Computed values

formula	symmetry	case	functional	remark	result	experimental value
SiTeSe	#12	-	G0W0 with spin-orbit coupling	-	theoretical Eg 2.13 eV	-
TiMnSi₂	#55	spin-unpolarized	DFT (r2SCAN)	-	formation energy -0.53 eV atom⁻¹	-
BiNbO₄	#36	-	DD-r²SCANH with spin-orbit coupling	-	smallest vertical gap relative to the band gap Eg, both from DD-r2SCANH 0.03 eV	-
CuZn₃O₃	#129	-	DFT (r2SCAN)	-	formation energy -1.11 eV atom⁻¹	-
MnFeIr₄Al₂	#123	-	DFT (r2SCAN)	-	maximum on-site magnetic moment 3.81 Bohr magnetons; magnetization 0.96 T; absolute value of the spin polarization at EF 97 %; min(E_non-FM) − EFM 98.3 meV per magnetic atom	-
FeAl	#11	(1 0 0) slab	DFT (r2SCAN)	-	specific surface energy 1.93 J/m^2	-
CaMnHf₂Se₆	#19	-	DFT (r2SCAN)	-	density 6.26 g/cm³; formation energy ΔEcp relative to the most competing phases 61 meV atom⁻¹; E_coh 4.84 eV atom⁻¹	-
Ba₂NiPdO₅	#1	-	r²SCAN+U	-	mean atomic volume 16.0 Å^3/atom	-
Ru₃P₄	#6	-	r²SCAN+rVV10	-	mean atomic volume 14.1 Å^3/atom	-
Ta2Ni3CuGa2	Pn-3m	compare: mixture	DFT (LDA)	-	DFT-LDA bandgap Eg 0.00 eV	-
CaAl₂F₈	#11	-	DFT (PBEsol)	-	theoretical Eg 6.95 eV	-
FeNi	#227	-	DFT (PBEsol)	-	mean atomic volume 10.8 Å^3/atom	FeNi (P4/mmm): volume = 11.49 Å³/atom (diffraction)
InHf₃N₅	#12	-	DFT (r2SCAN)	-	mean atomic volume 13.1 Å^3/atom	-
NbV₇Te₈	#12	-	r²SCAN+rVV10	-	theoretical Eg 0.36 eV	-
Ga₂TaTe₅	#2	-	r²SCAN+rVV10	the magnetic order is undecided	maximum on-site magnetic moment 0.14 Bohr magnetons; magnetization 0.01 T; absolute value of the spin polarization at EF 51 %; min(E_non-FM) − EFM 1 meV per magnetic atom	-
Ti2SiN4	P-42m	-	DFT (r2SCAN)	-	net spin moment 0.00 μB/atom	-